Compound; Symmetry; Case; Theory; Cell volume per atom [Å³/atom]; experiment
HgZn4S5; I-4; +1.6% biaxial strain in the (001) plane; r²SCAN+SOC; 21; -
Au1 La1 O2; R-3m; ε_biax = +1% in the (0001) plane; GGA-PBEsol; 19; -
B2 Rh1; Pmmn; -; AM05; 9; -
α-Sn; Fd-3m; +1% biaxial strain in the (110) plane; GGA-PBEsol; 35; unstrained Sn (Fd-3m): volume 34.19 Å³/atom (diffraction)
Rh2 Ru7; P-31m; -; AM05; 13; -
Au1 Sc3 Si2 Zn3; P-62m; -; LDA; 16; -
BaZrV2O8; P-3m1; -; r²SCAN; 17; -
Co1 Pt2 Sc3; P4/mmm; -; HISS; 17; -
Ca1 Cu1 Mg1; I4mm; -; TM; 22; -
Al2 S3; Cc; -; GGA-PBEsol; 21; -
Au2 Ti1; P2/m; -; HISS; 18; Au2 Ti1 (I4/mmm): volume 16.74 Å³/atom (diffraction)
Br2 Ca4 S1 Te1; P2/m; -; r²SCAN+D3(BJ)-ATM+SOC; 27; -
As1 O5 Ta1; P4/nmm; -; r²SCAN; 13; -
Mo1 Ru3; P6_3/mmc; -; r²SCAN+rVV10; 14; -
Ba2 Cd2 Sr1; P-3m1; -; r²SCAN+D4; 42; -
Mn1 O3 Sr2; Immm; under uniaxial strain of +0.5% in the [010] direction; SevenNet-0 (machine-learned potential); 16; -
YAgSe2; C2/m; +1% biaxial strain in the (010) plane; r²SCAN; 27; -
Cu3 Mo1; Pmmm; -; GGA-PBEsol; 12; -
In1 O2 Rb1; R-3m; under uniaxial strain of -1.5% in the [0001] direction; GGA-PBEsol; 15; -
Hf2 La2 O7; C2/m; -; GGA-PBEsol; 18; -
Ga1 Ge1 Ir2 Sr2; P4mm; -; r²SCAN-L; 23; -
ZrTa2Pd3Zn6; Imm2; -; r²SCAN+rVV10; 15; -
Al1 As4 In4 P1; Imm2; under uniaxial strain of +1% in the [100] direction; PET-OMAD-S (machine-learned potential); 27; -
Cd2 Ge1 P4 Si1; I-4; -; OFR2; 22; -